Simulation summary

CoFe3Np2 (P6_3/mmc, no. 194) by r²SCAN → volume 15.8 Å³/atom
TlSbSe2 (C2/c, no. 15) by r2SCAN+rVV10 → volume 29.8 Å³/atom [measured: TlSbSe2 (Cmmm): volume = 28.21 Å³/atom (diffraction)]